Within PET-MAD-S 1.6 (machine-learned potential), baddeleyite-type TiO2 (4 GPa) is found to have an average volume per atom of 9.5 A^3/atom. Experimentally, TiO2 (P21/c) at ambient pressure has a volume of 8.68 Å³/atom (diffraction).